DFT results

[GGA-PBE] CoCu2Ti (Pmmm): N(E) within ~0.2 eV of EF = 0.617 states/eV per atom, average Fermi velocity = 3.176 10⁵ m/s, degree of spin polarisation around EF = -19.21 %, largest atomic spin magnetic moment = 0.618 μ_B
[r²SCAN] Se4SnV (P-3m1) (remark: doubtful: it includes the strain energy of another functional's geometry): enthalpy of formation = -0.56 eV/atom
[PET-OMat-S (machine-learned potential)] Li2SrGa2 (I4/mmm), +2% biaxial strain in the (001) plane (remark: without LO-TO splitting): ω_max(Γ) = 318 1/cm
[PET-MAD-S 1.6 (machine-learned potential)] zinc-blende InSb (F-43m), +1% uniaxial strain along [111]: volume per atom = 35.2 Å³/atom [measured: unstrained InSb (F-43m): volume = 33.85 Å³/atom (diffraction)]
[GGA-PBEsol] HfSSe, 2D sheet, uniaxially strained by +3.2% along a shortest lattice vector, transverse dimensions unchanged: mean nearest-neighbour distance = 2.566 angstrom, thickness between the outermost atoms = 2.957 angstrom, shortest Hf–neighbor distance in the first coordination shell = 2.523 angstrom, first-shell Hf bond distance (max.) = 2.679 angstrom
[PET-OMat-S+D3(BJ) (machine-learned potential)] Al3GaO6 (R3), shear strain of +6.75% between the [1-100] and [11-20] directions: elastic strain energy = 18.33 meV/atom, shear stress component = 9.643 GPa
[HSE06@PBE] AlGaO3 (R3c): theoretical smallest valence-to-conduction band gap at the same k-point = 5.748 eV [measured: AlGaO3 (alloy, R-3c): band gap = 6.45 eV (film, XPS energy-loss onset)]
[GGA-PBE] FeNbO6Pb2 (P4/mmm) (remark: doubtful): enthalpy of formation = -1.84 eV/atom
[GGA-PBEsol] Li12Au4SO11 (Amm2): volume per atom = 11.1 Å³/atom
[GGA-PBEsol] HfTiZr2O8 (P-42m) (remark: doubtful): electron effective mass m* = 2.58 m0
[GGA-PBE] InO3Sc (R32), +1% equibiaxial strain in (0001): elastic strain energy = 2.241 meV/atom, ⟨σ∥⟩ (tension positive) = 3.038 GPa
[GGA-PBE] Ca2NiO6W (I4/m): volume per atom = 11.8 Å³/atom [measured: Ca2NiO6W (P21/c): volume = 11.50 Å³/atom (diffraction)]
[rigid-ion Morse (force field)] MgO4Zn3 (P3m1), +0.5% equibiaxial strain in (11-20): volume per atom = 11.8 Å³/atom
[GGA-PBEsol] Ni2PdRuSi4 (Pm), under uniaxial strain of +0.75% in the [010] direction: volume per atom = 12.9 Å³/atom
[SevenNet-0 (machine-learned potential)] NbO6RuSr2 (P4/mmm): compression modulus = 158 GPa
[PBEsol+U] O4RuV (Cmmm): volume per atom = 10.0 Å³/atom
[GGA-PBE] In2GaAlP4 (P3m1), P3m1 order with 10% unlike pairs: energy per atom referenced to the P3m1-ordered phase with 20% unlike pairs = -0.279 meV/atom
[GGA-PBE] Al4AsP2Sb (Pmm2): lowest zone-centre optic mode frequency (negative when imaginary) = 71.34 1/cm
[GLLB-SC] α-Al2O3 (R-3c), -2.4% biaxial strain in the (0001) plane: harmonic average of the effective mass of holes over crystal directions = 1.379 m0
[rSCAN] Ba2O6PbZr (P4/mmm), +2.4% (001) biaxial strain, out-of-plane dimension fixed: theoretical energy band gap = 0.68 eV
[RPBE] N3Ta5W (Cm) (remark: doubtful: it includes the strain energy of another functional's geometry): enthalpy of formation = -0.66 eV/atom
[PET-OMAD-S (machine-learned potential)] CN2NbTi2 (P3m1) (remark: without LO-TO splitting): ω_max(Γ) = 667 1/cm
[GGA-PBEsol] B8LaThW2 (Amm2), +0.75% equibiaxial strain in (001): N(E) within ~0.4 eV of EF = 0.244 states/eV per atom, elastic strain energy = 2.095 meV/atom, ⟨σ∥⟩ (tension positive) = 3.817 GPa
[r²SCAN] MnNiO5P (C2/c): magnetic moment = 0.25 μB per atom